Computed values

Task: estimate the SevenNet-l3i5 (machine-learned potential) result for c-boron nitride.
Answer: cell volume per atom 6 Å³/atom
In the lab, BN (F-43m) shows a volume of 5.91 Å³/atom (diffraction).

Task: estimate the PBE result for CaRh2P2 in I4/mmm, tetragonal.
Answer: cell volume per atom 16 Å³/atom

Q: What does LAK give for YScGaN3 in P3m1, trigonal?
A: The hole eff. mass (directional harmonic avg.) is 0.694 mₑ.

Task: estimate the PBEsol result for ferroelectric lithium tantalate in R3c, rhombohedral.
Answer: crystallographic density Dx 7.442 g/cm^3, average distance from each atom to its closest neighbor 1.945 angstrom, lattice parameter along the a axis 5.144 angstrom, lattice parameter c 13.78 angstrom and average nearest-neighbor distance at the 6-coordinate Ta site 1.990 angstrom
As measured, it has a density of 7.46 g/cm³ (trigonal (3m), single crystal) and a = 5.151, c = 13.775 Å (synchrotron powder X-ray diffraction).